Simulation summary

Al4InN2P3 (space group R3m, #160) was studied in HSE06 hybrid DFT, where its calculated maximum bandgap in the neighbourhood of the Fermi energy equals 0.605 eV and its calculated highest occupied to lowest unoccupied eigenvalue gap equals 0.605 eV.
A neutral S-on-Se antisite in MgZn2S2Se (space group Cm) (36-atom cell) was studied in GW (G₀W₀@HSE06), where its calculated maximum bandgap in the neighbourhood of the Fermi energy equals 3.835 eV and its calculated highest occupied to lowest unoccupied eigenvalue gap equals 3.835 eV.
Within HSE06 hybrid DFT, a substitutional Ba impurity at the Cs site in Zn4CsP3 (space group P4/mmm, #123) (substituted fraction x = 1/4) is found to have a calculated maximum bandgap in the neighbourhood of the Fermi energy of 0.337 eV and a calculated highest occupied to lowest unoccupied eigenvalue gap of 0.000 eV.
When AlGaO3 (alloy, R-3c) is measured, the band gap is 6.45 eV (film, XPS energy-loss onset). Within HSE06 hybrid DFT, neutral antisite Ga on the Al sublattice (site 1 of 3) in AlGaO3 (space group Cm, #8) (cell size N_atoms = 30) is found to have a calculated maximum bandgap in the neighbourhood of the Fermi energy of 4.679 eV and a calculated highest occupied to lowest unoccupied eigenvalue gap of 4.679 eV.
HfSe (space group I41md) was studied in HSE06 hybrid DFT, where its calculated maximum bandgap in the neighbourhood of the Fermi energy equals 0.218 eV and its calculated highest occupied to lowest unoccupied eigenvalue gap equals 0.218 eV.
In the lab, BaTiO3 (perovskite, P4mm) shows a band gap of 3.3 eV (approximate). BaTiO3 (space group C2/m) was studied in DD-r2SCANH, where its calculated maximum bandgap in the neighbourhood of the Fermi energy equals 6.506 eV and its calculated highest occupied to lowest unoccupied eigenvalue gap equals 6.506 eV.
In8Te3Se4S (space group Pm, #6) was studied in HSE06+D3(BJ), where its calculated maximum bandgap in the neighbourhood of the Fermi energy equals 1.032 eV and its calculated highest occupied to lowest unoccupied eigenvalue gap equals 1.032 eV.
A substitutional Ca impurity at the Na site (site 2 of 3) in PdNa2O3 (space group C2/m, #12) (substituted fraction x = 1/12) was studied in DFT (PBEsol), where its calculated maximum bandgap in the neighbourhood of the Fermi energy equals 0.988 eV and its calculated highest occupied to lowest unoccupied eigenvalue gap equals 0.000 eV.
As measured, FeVO4 (P-1) has an optical gap of 2.1 eV and an ordered moment of 4.51 μB (for Fe, the largest of three sites, along the ellipse's major axis, at 2 K, by neutron diffraction). Within HSE06 hybrid DFT, iron vanadate (FeVO4) (space group Imma, #74) is found to have a calculated maximum bandgap in the neighbourhood of the Fermi energy of 2.958 eV, a calculated highest occupied to lowest unoccupied eigenvalue gap of 2.958 eV and a highest spin magnetic moment among all atomic sites of 4.182 μB.
Within DD-PBE0, WNa3O3F3 (space group R3, #146) is found to have a calculated maximum bandgap in the neighbourhood of the Fermi energy of 8.291 eV and a calculated highest occupied to lowest unoccupied eigenvalue gap of 8.291 eV.
Within DFT-LDA, a neutral Ba interstitial in CsBaIrH6 (space group F-43m) (72-atom cell) (remark: doubtful: the moment doesn't fit the electron count, so bands are partly filled on this k-mesh) is found to have a calculated maximum bandgap in the neighbourhood of the Fermi energy of 2.646 eV and a calculated highest occupied to lowest unoccupied eigenvalue gap of 0.000 eV.
Experiment gives Mg2CoH5 (P4/nmm) a band gap of 2.0 eV (empty Mg p-states to valence band edge, X-ray absorption and emission). Mg2CoH5 (space group P4/nmm) was studied in r2SCANh, where its calculated maximum bandgap in the neighbourhood of the Fermi energy equals 1.040 eV and its calculated highest occupied to lowest unoccupied eigenvalue gap equals 1.040 eV.
CdMgO2 (space group I-42d, #122) was studied in HSE06 hybrid DFT, where its calculated maximum bandgap in the neighbourhood of the Fermi energy equals 2.654 eV and its calculated highest occupied to lowest unoccupied eigenvalue gap equals 2.654 eV.
Neutral antisite Te on the Se sublattice (site 6 of 6) in Mo3WSe6Te2 (space group Cm, #8) (cell size N_atoms = 24) was studied in B3PW91, where its calculated maximum bandgap in the neighbourhood of the Fermi energy equals 1.704 eV and its calculated highest occupied to lowest unoccupied eigenvalue gap equals 1.704 eV.
lithium orthoantimonate (Li3SbO4) (space group P2/c, #13) was studied in HSE06 hybrid DFT, where its calculated maximum bandgap in the neighbourhood of the Fermi energy equals 4.932 eV and its calculated highest occupied to lowest unoccupied eigenvalue gap equals 4.932 eV.
Within HSE06 hybrid DFT, a neutral N vacancy (next to 2 Ga and 4 Sc) in ScGaN2 (space group C2/m) (32-atom cell) is found to have a calculated maximum bandgap in the neighbourhood of the Fermi energy of 1.118 eV and a calculated highest occupied to lowest unoccupied eigenvalue gap of 0.000 eV.
Within HSE06 hybrid DFT, Cd3PI3 (space group Pm) is found to have a calculated maximum bandgap in the neighbourhood of the Fermi energy of 2.197 eV and a calculated highest occupied to lowest unoccupied eigenvalue gap of 2.197 eV.
In4P3As (space group I212121, #24) was studied in HSEsol, where its calculated maximum bandgap in the neighbourhood of the Fermi energy equals 0.977 eV and its calculated highest occupied to lowest unoccupied eigenvalue gap equals 0.977 eV.
AlTlCu2Se4 (space group I-4, #82) was studied in DFT-LDA, where its calculated maximum bandgap in the neighbourhood of the Fermi energy equals 0.612 eV and its calculated highest occupied to lowest unoccupied eigenvalue gap equals 0.000 eV.
Within HSE06 hybrid DFT, a substitutional Cd impurity at the Ag site (site 2 of 2) in NbAg3Se2Te2 (space group Cmm2, #35) (substituted fraction x = 1/12) is found to have a calculated maximum bandgap in the neighbourhood of the Fermi energy of 0.796 eV, a calculated highest occupied to lowest unoccupied eigenvalue gap of 0.490 eV, a net magnetic moment of the simulation cell (spin only) of 1 μB and a highest spin magnetic moment among all atomic sites of 0.412 μB.
In experiments on In3PAs2 (alloy, F-43m), the band gap is 0.7 eV (0 K, transmission edge and photoluminescence). In3PAs2 (space group Pm) was studied in HSE06 hybrid DFT, where its calculated maximum bandgap in the neighbourhood of the Fermi energy equals 0.671 eV and its calculated highest occupied to lowest unoccupied eigenvalue gap equals 0.671 eV.
Within optB88-vdW, a substitutional Cl impurity at the S site in CuTlS (space group P4/nmm, #129) (substituted fraction x = 1/8) is found to have a calculated maximum bandgap in the neighbourhood of the Fermi energy of 0.239 eV and a calculated highest occupied to lowest unoccupied eigenvalue gap of 0.000 eV.
Within DD-RSH-CAM, a neutral Fr interstitial in Y2FrF7 (space group Cmmm, #65) (cell size N_atoms = 30) is found to have a calculated maximum bandgap in the neighbourhood of the Fermi energy of 9.945 eV, a calculated highest occupied to lowest unoccupied eigenvalue gap of 0.217 eV, a net magnetic moment of the simulation cell (spin only) of 1 μB and a highest spin magnetic moment among all atomic sites of 0.072 μB.
Within HISS, a neutral Se vacancy in CuCsSe (space group Cmcm, #63) (cell size N_atoms = 36) is found to have a calculated maximum bandgap in the neighbourhood of the Fermi energy of 2.111 eV and a calculated highest occupied to lowest unoccupied eigenvalue gap of 2.111 eV.